Simulation summary

| formula | symmetry | case | lab value | theory | computed bandgap [eV] |
|---|---|---|---|---|---|
| Ca2ZnN2 | I4/mmm | P = 4 GPa | Ca2ZnN2 (I4/mmm): optical gap = 1.6 eV (roughly, an indirect gap, at 300 K, by diffuse reflectance, on a polycrystal) | GW (G0W0 from PBE) | 1.4 |
| rock-salt strontium monotelluride | Fm-3m | - | smallest direct gap = 3.6 eV (optical spectroscopy) | WC | 1.6 |
| AgAl3 | I4/mmm | in the CuAl3 lattice | - | vdW-DF-cx | 0.0 |
| KLiTe | P4/nmm | at 2 GPa | - | GW (G0W0 from PBEsol) | 4.2 |
| vacancy-ordered double perovskite rubidium hexachlorostannate(IV) | - | P = 1 GPa | Rb2SnCl6 (Fm-3m) at ambient pressure: optical gap = 4.42 eV (powder, diffuse reflectance) | HSE06@PBE | 3.8 |
| CdZnSe2 | P3m1 | - | CdZnSe2 (alloy, F-43m): band gap = 2.1 eV (experimental value quoted from Adachi's 2009 compilation) | HSE03 | 1.6 |
| antifluorite Na2S | Fm-3m | at 8 GPa | - | GW (G0W0 from PBE) | 5.0 |
| PtAl5 | P4/mmm | in the NiAl5 lattice | - | WC | 0.0 |
| Ca2AsBr | R-3m | on the lattice of Ca2AsI | - | HSE06@PBE | 2.1 |
| B3 aluminum monophosphide | - | P = 1.5 GPa | AlP (zincblende, F-43m) at ambient pressure: band gap = 2.45 eV (298 K, indirect) | GW (G0W0 from PBE) | 2.3 |
| wurtzite magnesium selenide | - | - | MgSe (zinc blende, F-43m): band gap = 4.05 eV (300 K) | HSE06@PBE | 3.6 |
| osmium | P6_3/mmc | biaxially strained by +0.8% in the (0001) plane | unstrained Os (P63/mmc): band gap = 0 eV (a metal, no gap) | optB86b-vdW | 0.0 |